antifluorite Na2Se: calculated and measured properties

### Volume
| source | value | notes |
|---|---|---|
| SevenNet-0 (machine-learned potential) | 27.23 Å³/atom | calculated |
| PBEsol | 25.95 Å³/atom | calculated |
| LDA | 24.53 Å³/atom | calculated |
| PBE+D3(BJ) | 25.22 Å³/atom | calculated |
| N12 | 25.83 Å³/atom | calculated |
| HSE06 | 26.14 Å³/atom | calculated |
| r2SCAN-L | 25.49 Å³/atom | calculated |
| vdW-DF3-opt2 | 25.95 Å³/atom | calculated |
| PBE | 26.76 Å³/atom | calculated |
| revPBE+D3 | 24.82 Å³/atom | calculated |
| PBE+D3 | 25.49 Å³/atom | calculated |
| rVV10 | 26.39 Å³/atom | calculated |
| PBE0 | 26.14 Å³/atom | calculated |
| rev-vdW-DF2 | 26.24 Å³/atom | calculated |
| measured | 26.31 Å³/atom | diffraction |

### Formation energy
| source | value | notes |
|---|---|---|
| PBEsol | -1.042 eV/atom | calculated |
| rVV10 | -1.106 eV/atom | calculated |
| LDA | -1.074 eV/atom | calculated |
| optB88-vdW | -1.157 eV/atom | calculated |
| PBE | -1.073 eV/atom | calculated |
| r2SCAN+D4 | -1.255 eV/atom | calculated |
| PET-OMAD-S (machine-learned potential) | -1.04 eV/atom | calculated |
| PBE0 | -1.193 eV/atom | calculated |
| SevenNet-l3i5 (machine-learned potential) | -1.083 eV/atom | calculated |
| r2SCANh | -1.289 eV/atom | calculated |
| BLYP | -1.202 eV/atom | calculated |
| HSE06 | -1.179 eV/atom | calculated |
| BEEF-vdW | -1.109 eV/atom | calculated |
| r²SCAN | -1.266 eV/atom | calculated |
| measured | -343 kJ/mol, or -1.185 eV/atom | formation enthalpy, reaction calorimetry in liquid ammonia |
| measured | -343 kJ/mol, or -1.18 eV/atom | formation enthalpy, cubic, 298 K |

### Density
| source | value | notes |
|---|---|---|
| PBEsol | 2.665 g/cm³ | calculated |
| r²SCAN | 2.674 g/cm³ | calculated |
| SCAN | 2.72 g/cm³ | calculated |
| r2SCAN+rVV10 | 2.7 g/cm³ | calculated |
| HSE06 | 2.65 g/cm³ | calculated |
| LDA | 2.816 g/cm³ | calculated |
| PBE | 2.583 g/cm³ | calculated |
| measured | 2.58 g/cm³ | CaF2 type |
| measured | 2.625 g/cm³ | 283 K |

### Lattice constant a
| source | value | notes |
|---|---|---|
| PBE0 | 6.794 Å | calculated |
| r²SCAN | 6.77 Å | calculated |
| r2SCAN0 | 6.77 Å | calculated |
| PBEsol | 6.778 Å | calculated |
| LDA | 6.645 Å | calculated |
| rVV10 | 6.816 Å | calculated |
| HSEsol | 6.75 Å | calculated |
| PBE+D3 | 6.707 Å | calculated |
| vdW-DF-cx | 6.841 Å | calculated |
| PBE | 6.843 Å | calculated |
| r2SCAN+D4 | 6.765 Å | calculated |
| optB86b-vdW | 6.8 Å | calculated |
| BLYP | 6.914 Å | calculated |
| HSE06 | 6.795 Å | calculated |
| measured | 6.825 Å | anti-fluorite, 298 K |

### Cohesive energy
| source | value | notes |
|---|---|---|
| PBE | 2.67 eV/atom | calculated |
| r²SCAN | 2.83 eV/atom | calculated |
| r2SCAN+rVV10 | 2.91 eV/atom | calculated |
| diffusion Monte Carlo on cohesion (with LDA's fixed nodes) | 2.87 eV/atom | calculated |
| the RPA on formation and cohesion (on r2SCAN's orbitals) | 2.77 eV/atom | calculated |
| measured | 2.72 eV per atom | heats of formation |